First-principles data

Q: What does DFT (PBEsol) give for ordered Cd0.5Hg0.5Te (space group P4/mmm)?
A: The bulk modulus is 58 GPa.

Q: What does DFT (PBEsol) give for Be2Cd5S8Zn (space group C2)?
A: The formation energy is -0.7 eV/atom.

Task: estimate the WC result for TlSe-type In0.5Ga0.5Te (space group I4/mcm) (biaxial ε∥ = -1%, (100) plane).
Answer: theoretical band gap 0.0 eV

Task: estimate the r²SCAN+rVV10 result for AlNiTi6 (space group Pm-3).
Answer: density of states within about 0.2 eV of the Fermi level 1.227 states/eV per atom

Q: What does HSE06+D3 give for Cd2Al2Se3Te2 (space group P-3m1)?
A: The theoretical band gap is 1.8 eV.

Q: What does r²SCAN+D3(BJ) give for C21H12OTe2 (space group P2/c)?
A: The mean distance to the nearest neighbour is 1.213 Å and the mean distance from the Te site to its 2 nearest neighbours is 2.061 Å.

Task: estimate the N12 result for F10Rb4TiV (space group C2/m).
Answer: largest spin moment on one atom 2.075 μB

Task: estimate the DFT (PBEsol) result for scheelite LuO4P.
Answer: volume 10 Å³/atom
Measurements on LuO4P (I41/amd) find a volume of 11.45 Å³/atom (diffraction).

Q: What does DFT (PBEsol) give for In3AlP2Sb2 (space group P3m1) (-1% biaxial strain in the (10-10) plane)?
A: The reflectance at 589 nm is 40.23 %, the refractive index at 589 nm is 4.295, the extinction coefficient at 589 nm is 0.841, the refractive index at 193 nm is 0.915 and the extinction coefficient at 193 nm is 2.358.

Q: What does DFT (PBEsol) give for AlCo6GaSi4 (space group P6/mmm)?
A: The volume is 13 Å³/atom.

Task: estimate the r2SCAN meta-GGA result for P2SiZn (space group Pna21) (under uniaxial strain of +1.5% in the [100] direction).
Answer: volume 19 Å³/atom

Q: What does HSE06 hybrid DFT give for BaCdH4F8 (space group F222) (on the lattice of SrCdH4F8)?
A: The mean distance to the nearest neighbour is 1.313 Å and the mean distance from the Ba site to its 8 nearest neighbours is 2.590 Å.

Task: estimate the r²SCAN+rVV10 result for Co2Ga2S5 (space group P63/mmc).
Answer: density 4.395 g/cm³, mean distance to the nearest neighbour 2.279 Å, lattice constant a 3.555 Å, lattice constant c 28.83 Å and mean distance from the Co site to its 7 nearest neighbours 2.405 Å

Task: estimate the r²SCAN+SOC result for AgAuCu2 (space group I-4m2).
Answer: density of states within about 0.2 eV of the Fermi level 0.266 states/eV per atom and mean Fermi velocity 11.52 10⁵ m/s

Q: What does HSE06 hybrid DFT give for CdPbS2 (space group P4/mmm)?
A: The density of states within about 0.2 eV of the Fermi level is 0.063 states/eV per atom.

Q: What does DFT (PBEsol) give for Ca2O2Se2Zr (space group I4/mmm) (remark: without LO-TO splitting)?
A: The highest zone-center phonon is 520 cm-1.